First-principles data

SSe₂TeZn₄ [P3m1], +1.6% (0001) biaxial strain by PBEsol+D3(BJ) → hole mass (harmonic mean over directions) 0.274 m_e, energy relative to the unstrained cell 4.041 meV/atom, mean in-plane stress, positive in tension 2.027 GPa
4H-silicon carbide by DFT (PBE) → bulk modulus 213 GPa; vs lab value: bulk modulus = 220 GPa (4H, 300 K)
Pb₃SnTe₄ [Cmmm] by DFT-LDA → bulk modulus 49 GPa
Al₂AsGa₆P₇ [P3m1], +2.25% (0001) biaxial strain, out-of-plane dimension fixed by DFT (r2SCAN) → computed smallest direct gap 1.409 eV
MoS₈TaW₂ [Pmm2] by DFT (PBEsol) (remark: doubtful: it includes the strain energy of another functional's geometry) → formation energy -1.03 eV/atom
YSc6InN8 [Cmmm] by vdW-DF-cx → mean electron effective mass 0.25 m_e
cubic perovskite KNiF3 [Pm-3m], +0.75% biaxial strain in the (001) plane by DFT (PBEsol) (remark: not the ground state) → net magnetic moment 0.40 μB/atom
titanium nitride (TiN), under 12 GPa pressure by DFT (PBEsol) → volume 9.0 Å³/atom; vs lab value: TiN (Fm-3m) at ambient pressure: volume = 9.51 Å³/atom (diffraction)
PtAu [P-6m2], +1.5% biaxial strain in the (0001) plane by PET-OMAD-S (machine-learned potential) → energy relative to the unstrained cell 6.750 meV/atom, mean in-plane stress, positive in tension 4.395 GPa
GeSi [Pmna] by Tersoff (force field) (remark: without LO-TO splitting) → highest zone-center phonon frequency 518 cm-1; vs lab value: Si0.5Ge0.5 (diamond-type random alloy, Fd-3m): highest zone-centre phonon = 490 cm⁻¹ (film, 300 K, Raman scattering)
CGe₇ [P3m1] by GFN1-xTB (tight binding) (remark: without LO-TO splitting) → highest zone-center phonon frequency 525 cm-1
Ge₃O₈Sn₅ [Cm] by HSE06@PBE → computed smallest direct gap 2.223 eV
GaAl2N3 [I-4m2] by HSE06@PBE → computed band gap 4.53 eV; vs lab value: GaAl2N3 (alloy, P63mc): band gap = 4.87 eV (film, optical transmittance and reflectance)
Pt₂Te₆W [C2/m] by r²SCAN+rVV10 → computed band gap 0.00 eV
LaLuTaNbO8 [P2], -1% biaxial strain in the (010) plane by DFT (r2SCAN) → volume 12.7 Å³/atom
zinc germanium nitride (ZnGeN₂) [Ima2] by r²SCAN+SOC (remark: doubtful: it includes the strain energy of another functional's geometry) → formation energy 0.13 eV/atom